{"compound": "monoclinic ZnHg₃SeTe₃", "space_group": "Cm, no. 8", "method": "MACE-MPA-0 (machine-learned potential)", "average volume per atom [Å³/atom]": 33.6}
{"compound": "orthorhombic Zn₃Cd₂O₅", "space_group": "Imm2, no. 44", "method": "PBEsol", "average volume per atom [Å³/atom]": 13.3}
{"compound": "Ba4SSe3", "space_group": "Cmmm", "system": "+1.2% biaxial strain in the (100) plane", "method": "PBEsol", "static ε_r": 14.7}
{"compound": "tetragonal Cd₂SeS", "space_group": "P4̄m2, no. 115", "system": "superlattice period 3 + 3", "method": "PBEsol+D3", "average volume per atom [Å³/atom]": 26.1}
{"compound": "orthorhombic PdMo", "space_group": "Pmma, no. 51", "method": "rVV10", "DOS within ~0.2 eV of E_F [states/eV per atom]": 0.886, "⟨v_F⟩ [10⁵ m/s]": 3.543}
{"compound": "monoclinic MnCu₂SiS₃Te", "space_group": "Cm, no. 8", "method": "HSE06", "remark": "not the ground state", "formation energy [eV/atom]": -0.63}
{"compound": "rhombohedral Au₄PdY", "space_group": "R3m, no. 160", "method": "HSE06", "calculated band gap [eV]": 0.00}
{"compound": "Ag2CO3", "space_group": "P21/m", "system": "+1.5% shear strain between [001] and [010]", "method": "HSE06", "lowest q = 0 optical phonon frequency ν_opt (minus sign if imaginary) [cm⁻¹]": 18.63}
{"compound": "cubic CoMn₃", "space_group": "Pm3̄m, no. 221", "method": "PBEsol", "remark": "doubtful", "formation energy [eV/atom]": -0.03}
{"compound": "1T-TiTe₂", "space_group": "P3̄m1, no. 164", "system": "under uniaxial strain of +1.5% in the [11̄00] direction", "method": "rVV10", "average volume per atom [Å³/atom]": 28.1, "measured": "unstrained TiTe2 (P-3m1): volume 26.76 Å³/atom (diffraction)"}
{"compound": "trigonal Al₂Cu₂Rh", "space_group": "P3m1, no. 156", "method": "MS2", "DOS within ~0.2 eV of E_F [states/eV per atom]": 0.420}
{"compound": "scheelite ZrGeO₄", "system": "+4.5% biaxial strain parallel to (001)", "method": "PBEsol", "remark": "without LO-TO splitting", "highest optical phonon frequency at Γ [cm⁻¹]": 700, "measured": "unstrained ZrGeO4 (I41/a): highest zone-centre phonon 802 cm⁻¹ (powder, Raman spectroscopy)"}
{"compound": "hexagonal AgYO₂", "space_group": "P6₃/mmc, no. 194", "method": "r2SCAN", "static ε_r": 9.9}
{"compound": "monoclinic Sc₄Te₅Se", "space_group": "C2, no. 5", "method": "PBEsol", "remark": "doubtful: the gap is so narrow that the bands may be inverted", "effective mass of electrons [m0]": 0.64}
{"compound": "tetragonal Ga₂AgCa₃", "space_group": "P4/mmm, no. 123", "method": "LAK", "DOS within ~0.2 eV of E_F [states/eV per atom]": 0.466}
{"compound": "hexagonal GaNiV₄C₂", "space_group": "P6̄m2, no. 187", "method": "vdW-DF-cx", "remark": "doubtful: it includes the strain energy of another functional's geometry", "formation energy [eV/atom]": -0.50}